Calculated properties

At the r2SCAN level, a (010) slab of In3Ni7 in No. 12 (t_film = 7.6 Å) shows a vacuum work function of 4.50 eV. At the MACE-MPA-0 (machine-learned potential) level, La3YLu4O12 in Pm shows a formation enthalpy of -3.73 eV atom⁻¹. According to r2SCAN, a neutral Rh vacancy in LaRh2B2N in I4/mmm (30-atom cell, from the pure elements) has an E_f of 2.93 eV. According to LDA, a (100) slab of GeNiSiTi in No. 31 (t_film = 7.7 Å) has a D(E) averaged from about 0.2 eV below to about 0.2 eV above E_F of 0.529 states/eV per atom. At the r2SCAN+rVV10 level, a (100) slab of ordered Mg0.5Zn0.5O in No. 129 (t_film = 9.0 Å) shows an electron affinity χ of 3.48 eV. At the PBEsol level, K_Ca in CaP2Ru2 in No. 139 (1-in-5 replacement) shows a substitution energy of 2.22 eV. At the r2SCAN+SOC level, neutral Ga_Ca in Ca2Ga4PtZn3 in No. 115 (30-atom supercell, referenced to the pure elements) (remark: doubtful: it includes the strain energy of another functional's geometry) shows an E_f of 2.78 eV. According to LDA, a two-dimensional structure of ordered MoSe1.5Te0.5 (remark: doubtful) has an electron affinity χ of 4.21 eV. At the LAK level, a (100) slab of AgAuH6Rb2 in No. 139 (t_film = 8.7 Å) (remark: doubtful: it includes the strain energy of another functional's geometry) shows a surface energy of 0.21 J/m2. At the PBEsol level, the (110) surface of Sc2Cu2Sn in Cmmm (3.9 Å film) shows a calculated energy gap of 0.00 eV. According to r2SCAN, Pd_Co in CoTi in No. 221 (1-in-16 replacement) (remark: doubtful: it includes the strain energy of another functional's geometry) has a substitution energy of 0.18 eV. At the HSE06 level, LaPTe in No. 62 (remark: doubtful: it includes the strain energy of another functional's geometry) shows a formation enthalpy of -1.40 eV atom⁻¹. At the r2SCAN level, a (100) slab of Ca2MoO5 in No. 5 (t_film = 8.6 Å) shows an electron affinity χ of 2.46 eV. At the EAM (force field) level, Ag2Fe5NiPt2 in No. 25 shows a mean atomic volume of 13.2 A^3/atom. According to r2SCAN, Ni_Co (site 6 of 7) in CoRh in No. 156 (4.76% Ni substitution) has a lattice parameter along the a axis of 2.632 Å, a unit-cell parameter c of 29.13 Å, a mean dopant–neighbour distance over the 12 closest atoms of 2.547 Å and a volume change per atom of -0.002 %. At the HSE06 level, Rb2CdNiF6 in Fm-3m (remark: not the ground state) shows a Poisson's ratio (Hill) of 0.296, a longitudinal sound speed in the polycrystalline material of 4.799 km s⁻¹, a v_t (polycrystal) of 2.584 km s⁻¹ and a θ_D from the mean sound velocity of 344.5 K. According to PBEsol, Ni_Zn in CZSiS in No. 31 (1-in-4 replacement) has a calculated E_gap (HOMO-LUMO) of 0.000 eV. According to r2SCAN, the (11-20) surface of LaPtSbO6 in P312 (10.5 Å film) has a surface energy of 1.58 J/m2. According to LDA, C2N2NiS2 in No. 12 has a mean atomic volume of 14.4 A^3/atom. In the lab, it shows a volume of 15.96 Å³/atom (2 K, diffraction). According to r2SCANh, neutral V_O (next to 3 In and 1 Zn) in ordered Mg0.5Zn0.5In2O4 in No. 160 (28-site supercell) has a calculated maximum bandgap in the neighbourhood of the Fermi energy of 1.019 eV and a calculated E_gap (HOMO-LUMO) of 1.019 eV. At the r2SCAN level, Si_Ge in Ca3Ge4Ru4 in No. 217 (1-in-12 replacement) shows a D(E) averaged from about 0.4 eV below to about 0.4 eV above E_F of 0.485 states/eV per atom. According to v2-sregTM, a (110) slab of AuCa4N2Sn in No. 38 (t_film = 5.7 Å) has an ionisation energy of 2.81 eV. According to r2SCAN+rVV10, a (010) slab of In2MnNiO6 in No. 14 (t_film = 10.6 Å) has an ionisation energy of 6.16 eV. At the r2SCAN level, neutral O_i in Ba2O6RuTi in No. 139 (30-site supercell) shows a displacement d_max of the most displaced host atom of 0.479 Å. At the PBEsol level, Ta_Ti in C5Si3Ti2 in No. 119 (1-in-10 replacement) shows a calculated E_gap (HOMO-LUMO) of 0.000 eV. According to r2SCAN, neutral v_V in MgO5SiV in No. 9 (32-site supercell) (remark: doubtful) has a maximum site-projected spin moment of 0.549 Bohr magnetons. According to HSE06, a (11-20) slab of ordered Cd0.25Zn0.75Se0.5Te0.5 in No. 160 (t_film = 4.2 Å) has an electron affinity χ of 3.05 eV. According to HSE06+D3, a two-dimensional structure of titanium(II) bromide in No. 12 (2 layers thick) has a calculated energy gap of 0.68 eV. According to r2SCAN+D3(BJ), a two-dimensional structure of Se2Te in No. 166 (5 layers thick) has an electron affinity χ of 5.26 eV. According to optB88-vdW, neutral V_Zr (site 2 of 5) in HfZn3Zr12 in No. 123 (32-site supercell) has a D(E) averaged from about 0.4 eV below to about 0.4 eV above E_F of 1.095 states/eV per atom. At the PET-MAD-S 1.6 (machine-learned potential) level, a (100) slab of Ta5Ti in No. 11 (t_film = 10.7 Å) shows a surface energy of 2.82 J/m2. At the r2SCAN level, a (11-20) slab of Cl6HgRbTl in No. 149 (t_film = 3.4 Å) (remark: doubtful: it includes the strain energy of another functional's geometry) shows a surface energy of 0.11 J/m2.